First-principles data

When Bi (space group Im-3m) is calculated with DFT (LDA), the volume is 29.2 Å³ per atom. Experiment gives Bi (R-3m) a volume of 35.07 Å³/atom (78 K, diffraction).